DFT results

Crystal & Symmetry & expt. & Theory & Remark & Result \\
\hline
BiInTe(10-15) & P3m1 & - & r2SCAN+rVV10 & - & γ_surf 0.45 J m⁻² \\
Ca4Hf4O11 & Pm & - & r2SCAN & - & net spin moment 0.00 μB/atom \\
Au2I3Br & P-1 & - & r2SCAN+rVV10 & - & incompressibility 14 GPa \\
LiAgF2 & R-3m & - & r2SCAN & - & E_form -2.14 eV per atom \\
Ag3SbS4 & I-42m & - & the RPA on the volume (on r2SCAN's orbitals) & - & equilibrium volume V0 within the random phase approximation (RPA) 24.09 A^3/atom \\
TiV5(211) & P-1 & - & r2SCAN & - & workfunction 4.41 eV \\
Th2AlSi2 & P4/mbm & - & r2SCAN & - & incompressibility 94 GPa \\
ThOs2B2 & Fddd & - & derived from the RPA on the volume (on r2SCAN's orbitals) & - & thorium density in the compound from the random-phase approximation 5.11 g/cm^3 \\
NdTb3Zn2 & P21/m & - & r2SCAN & - & E_form -0.27 eV per atom \\
orthorhombic Sb2S3 & - & bulk modulus = 26.9 GPa (pressure-volume equation of state) & r2SCAN+rVV10 & - & incompressibility 29 GPa \\
D023 HfAl3 & I4/mmm & - & derived from ABINIT (r2SCAN) and from the RPA on formation and cohesion (on r2SCAN's orbitals) & - & absolute difference between the RPA and DFT formation energies 0.04 eV per atom \\
chalcopyrite AgGaTe2(101) & - & - & r2SCAN & - & γ_surf 0.31 J m⁻² \\
Sr3Al2O6 & I4/mmm & - & r2SCAN+rVV10 & - & mass per unit volume 4.88 g/cm^3; ΔE vs. competing phases 26 meV/atom; cohesive energy per atom 6.00 eV per atom \\
ZnInGaO4 & R3m & - & r2SCAN & - & incompressibility 181 GPa \\
ScIn3Se6 & R3 & - & HSE06 & - & calculated direct gap Eg^dir 1.35 eV \\
Hf6TcFe5 & Immm & - & r2SCAN & - & net spin moment 0.00 μB/atom \\
Ba(BrO3)2 & C2/c & - & HSE06 & - & calculated VBM–CBM gap 5.86 eV \\
orthorhombic NdNiO3(001) & - & - & r2SCAN & - & γ_surf 1.52 J m⁻² \\
WAl6Ge & Pm-3 & - & r2SCAN & - & average volume per atom 15.6 A^3/atom \\
K6MgH8 & Fm-3m & - & r2SCAN & the crystal is unstable & energy cost of H2 loss 0.84 eV per molecule \\
Ta4Ni2C & Fd-3m & - & r2SCAN & - & rigidity modulus 114 GPa; elastic modulus (E) 297 GPa \\
B1 AgF & - & volume = 14.89 Å³/atom (diffraction) & r2SCAN & - & average volume per atom 14.9 A^3/atom \\
SrCaYRuO6 & P21 & - & HSE06 & - & calculated direct gap Eg^dir 2.65 eV \\
NiAs-type TiSb & P63/mmc & formation enthalpy = -126.6 kJ/mol (powder, 298 K, high-temperature direct synthesis calorimetry) & r2SCAN & - & E_form -0.57 eV per atom \\